tetragonal pentatungsten trisilicide, at 3 GPa by PBEsol => calculated band gap 0.00 eV; vs lab value: W5Si3 (I4/mcm) at ambient pressure: band gap 0 eV (a metal, no gap)